AlTiAsO6 [P4_2nm] by HSE06 hybrid DFT => volume 9.4 Å³ per atom
Cu2NiGe [P4/mmm] by r2SCAN meta-GGA => volume 11.8 Å³ per atom
Y2Sn3N6 [C2/m] by r2SCAN meta-GGA => volume 13.9 Å³ per atom
alpha-Y2Si2O7 [P-1] by r2SCAN meta-GGA => volume 11.9 Å³ per atom; vs experiment: volume = 11.89 Å³/atom (diffraction)
RbTlSr2TiNb2O10 [Cc] by r2SCAN meta-GGA => volume 14.3 Å³ per atom
MgFePd2 [I4/mmm] by r2SCAN meta-GGA => volume 14.7 Å³ per atom
SbAsO4 [P2_1/c] by HSE06 hybrid DFT => volume 14.4 Å³ per atom; vs experiment: SbAsO4 (P21/m): volume = 14.65 Å³/atom (diffraction)
KHf2Ti3C4O2 [P-3m1] by r2SCAN meta-GGA => volume 11.8 Å³ per atom